{"formula": "monoclinic ordered PtPdGe0.5Si1.5", "sg": "Pm, No. 6", "xc": "PET-OMAD-S (machine-learned potential)", "compression modulus [GPa]": 164}
{"formula": "CsCl-type AuY", "xc": "PET-OMat-S (machine-learned potential)", "compression modulus [GPa]": 82}
{"formula": "B2 NiTi", "sg": "Pm-3m, No. 221", "xc": "LDA", "compression modulus [GPa]": 199, "lab value": "bulk modulus = 140 GPa (B2)"}
{"formula": "L21 TaCo2Sn", "xc": "r2SCAN", "remark": "doubtful: the cell is unstable against strain in DFT", "compression modulus [GPa]": 202}
{"formula": "Nb4Zn3Ga6Si3", "sg": "Pmm2", "xc": "PET-OMat-S (machine-learned potential)", "compression modulus [GPa]": 124}
{"formula": "trigonal AuAgSn2", "sg": "P3m1, No. 156", "xc": "PET-OMat-S (machine-learned potential)", "compression modulus [GPa]": 62}
{"formula": "zinc-blende Si0.5Ge0.5", "xc": "SevenNet-0 (machine-learned potential)", "compression modulus [GPa]": 77}
{"formula": "ZrPtGe", "sg": "F-43m", "xc": "PBEsol", "compression modulus [GPa]": 159}
{"formula": "BCT-ZnO", "xc": "PET-MAD-S 1.6 (machine-learned potential)", "compression modulus [GPa]": 138, "lab value": "ZnO (P63mc): bulk modulus = 144 GPa"}
{"formula": "GaP", "sg": "R-3m", "xc": "PBEsol", "compression modulus [GPa]": 78, "lab value": "GaP (zincblende, F-43m): bulk modulus = 88.7 GPa"}
{"formula": "orthorhombic Ni12Sn3Sb", "sg": "Pmm2, No. 25", "xc": "MACE-MPA-0 (machine-learned potential)", "compression modulus [GPa]": 165}
{"formula": "Al", "sg": "Fm-3m", "xc": "WC", "compression modulus [GPa]": 82, "lab value": "bulk modulus = 70 GPa (approximate)"}
{"formula": "rock-salt SnTe", "xc": "PBEsol", "compression modulus [GPa]": 48, "lab value": "bulk modulus = 44.7 GPa (cubic, single crystal, 150 K, from single-crystal elastic constants)"}
{"formula": "tetragonal In2AlNAs2", "sg": "I-4m2, No. 119", "xc": "PBE", "compression modulus [GPa]": 71}
{"formula": "rhombohedral MgGeN2", "sg": "R3m, No. 160", "xc": "PET-OMAD-S (machine-learned potential)", "compression modulus [GPa]": 137}
{"formula": "orthorhombic Mg3SSeTe", "sg": "Imm2, No. 44", "xc": "MACE-MPA-0 (machine-learned potential)", "compression modulus [GPa]": 47}
{"formula": "orthorhombic Ni5CuBi2", "sg": "Amm2, No. 38", "xc": "MACE-MPA-0 (machine-learned potential)", "compression modulus [GPa]": 100}
{"formula": "Tl2InBr3", "sg": "Cmmm", "xc": "PET-MAD-S 1.6 (machine-learned potential)", "compression modulus [GPa]": 20}
{"formula": "RuPt2NiSi4", "sg": "Pm", "xc": "MACE-MPA-0 (machine-learned potential)", "compression modulus [GPa]": 180}
{"formula": "FeCoB2", "sg": "P21/m", "xc": "MACE-MPA-0 (machine-learned potential)", "compression modulus [GPa]": 267}
{"formula": "orthorhombic Ti2TaNi3Ge3", "sg": "Amm2, No. 38", "xc": "PET-OMat-S (machine-learned potential)", "compression modulus [GPa]": 163}
{"formula": "Co3Fe", "sg": "Pm-3m", "xc": "LDA", "remark": "not the ground state", "compression modulus [GPa]": 187}
{"formula": "tetragonal Ba2ZrPbO6", "sg": "P4/mmm, No. 123", "xc": "WC", "compression modulus [GPa]": 138}
{"formula": "GeMoCSn", "sg": "Pmm2", "xc": "PET-OMat-S (machine-learned potential)", "compression modulus [GPa]": 90}
{"formula": "trigonal Mg2PCl", "sg": "P3m1, No. 156", "xc": "PBE", "compression modulus [GPa]": 49}
{"formula": "trigonal Zn3Hg3S3TeSe2", "sg": "P31m, No. 157", "xc": "Stillinger-Weber (force field)", "compression modulus [GPa]": 69}
{"formula": "cubic ZrN", "xc": "r2SCAN", "compression modulus [GPa]": 264, "lab value": "bulk modulus = 216 GPa (single crystal, from measured single-crystal elastic constants)"}
{"formula": "TaNbSe8", "sg": "P422", "xc": "PBEsol", "compression modulus [GPa]": 55}
{"formula": "tetragonal PbCdPF", "sg": "P4/nmm, No. 129", "xc": "optB88-vdW", "compression modulus [GPa]": 57}
{"formula": "rutile MnF2", "xc": "r2SCAN", "compression modulus [GPa]": 101, "lab value": "bulk modulus = 88.3 GPa (rutile, single crystal, 293 K, from measured elastic constants, ultrasonic light diffraction)"}
{"formula": "B1 NaF", "xc": "MACE-MPA-0+D3(BJ) (machine-learned potential)", "compression modulus [GPa]": 34, "lab value": "bulk modulus = 46.4 GPa (300 K, Birch equation fit, diamond anvil X-ray diffraction)"}
{"formula": "rhombohedral ScLaO3", "sg": "R32, No. 155", "xc": "SevenNet-l3i5 (machine-learned potential)", "compression modulus [GPa]": 129}